Bi2FeAlO6 (space group R-3), +2% biaxial strain in the (0001) plane; LDA+U; calculated band gap E_g: 1.40 eV
cubic K2AgInCl6 (space group No. 225); HSE06@PBE; calculated band gap E_g: 2.22 eV
monoclinic Li5HfP3 (space group No. 15); DFT-PBE; calculated band gap E_g: 1.05 eV
monoclinic ordered Sn1.5Si0.5C (space group No. 8); DFT-PBEsol; calculated band gap E_g: 0.00 eV
orthorhombic WPtPd (space group No. 44), -3.6% biaxial strain parallel to (001), zero out-of-plane strain; DFT-PBEsol; calculated band gap E_g: 0.00 eV
tetragonal B2SbAs (space group No. 115); DFT-PBEsol; calculated band gap E_g: 0.73 eV
monoclinic GeC3Si6 (space group No. 8), ε_biax = -1% in the (001) plane; GFN1-xTB (tight binding); calculated band gap E_g: 0.00 eV
tetragonal lanthanum oxytelluride (La2O2Te) (space group No. 139); PBE0; calculated band gap E_g: 3.46 eV
HfSn3O8 (space group Pmmm), +4.5% biaxial strain in the (010) plane, other dimensions held; GLLB-SC; calculated band gap E_g: 2.74 eV
trigonal Al3AsSb2 (space group No. 156), -3% biaxial strain parallel to (10-10), zero out-of-plane strain; DFT-PBEsol; calculated band gap E_g: 0.39 eV
monoclinic NbW3S2Se6 (space group No. 6); PBE+D3(BJ); calculated band gap E_g: 0.00 eV
trigonal Cu2AsBr (space group No. 156); WC; calculated band gap E_g: 0.00 eV
Sr2TiSnO6 (space group P4/mmm); DFT-PBEsol; calculated band gap E_g: 1.93 eV
orthorhombic Li2TaNbO6 (space group No. 38), ε_biax = -1.5% in the (100) plane; DFT-PBEsol; calculated band gap E_g: 3.35 eV
tetragonal aluminum antimonide (AlSb) (space group No. 123), constrained to the SnSb lattice; DFT-PBEsol; calculated band gap E_g: 0.00 eV; vs observed: unstrained AlSb (zincblende, F-43m): band gap 1.62 eV
trigonal ordered Ga0.5Al0.5N (space group No. 156); GW (G₀W₀@PBE); calculated band gap E_g: 4.30 eV
trigonal TaReS4 (space group No. 164), at 6 GPa; PBE+D3(BJ); calculated band gap E_g: 0.00 eV
trigonal CdZn5S6 (space group No. 156), ε_biax = +3% in the (0001) plane; HSE06@PBE; calculated band gap E_g: 2.51 eV
trigonal Fe5Co (space group No. 164); DFT-PBEsol (remark: doubtful); calculated band gap E_g: 0.00 eV
Janus SnSSe; GW (G₀W₀@PBE); calculated band gap E_g: 1.36 eV; vs observed: SnSSe (alloy, P-3m1): band gap 1.59 eV (nanostructure, diffuse reflectance)
tetragonal MgAg2SiS4 (space group No. 82), ε_biax = +1.5% in the (001) plane; HSE06@PBE; calculated band gap E_g: 2.90 eV
SnC2Si9 (space group P3); DFT-PBEsol; calculated band gap E_g: 0.57 eV
rhombohedral ScGaAlInO6 (space group No. 146); SCAN; calculated band gap E_g: 3.97 eV
monoclinic ordered PbSe0.8Te0.2 (space group No. 12), at 0.5 GPa; LAK; calculated band gap E_g: 1.04 eV
rhombohedral AlGaO3 (space group No. 161), +0.5% axial strain in the [0001] direction; HSE06@PBE; calculated band gap E_g: 5.66 eV; vs observed: AlGaO3 (alloy, R-3c): band gap 6.45 eV (film, XPS energy-loss onset)
Ta2NbCo9 (space group P-3m1), +3% uniaxial strain along [11-20], other dimensions held; DFT (LDA); calculated band gap E_g: 0.00 eV
cubic ZrCo2 (space group No. 227); DFT-PBEsol; calculated band gap E_g: 0.00 eV
trigonal Pb3P2As4I4 (space group No. 156); AM05; calculated band gap E_g: 0.00 eV
monoclinic ordered Ga0.25Al0.75N (space group No. 8), Cm-ordered, unlike-pair fraction 46%; HSE06@PBE; calculated band gap E_g: 4.86 eV; vs observed: Ga0.25Al0.75N (alloy, wurtzite, P63mc): band gap 5.25 eV (film, 300 K, deep-UV photoluminescence)
SbBr3 (space group P63); DFT-HSE06; calculated band gap E_g: 2.85 eV
monoclinic SnMoTe4 (space group No. 11), at 4 GPa; PBE+D3(BJ); calculated band gap E_g: 0.00 eV
SrTiO3 (space group Amm2); GW (G₀W₀@PBE); calculated band gap E_g: 3.57 eV; vs observed: SrTiO3 (perovskite): band gap 3.2 eV (indirect, approximate)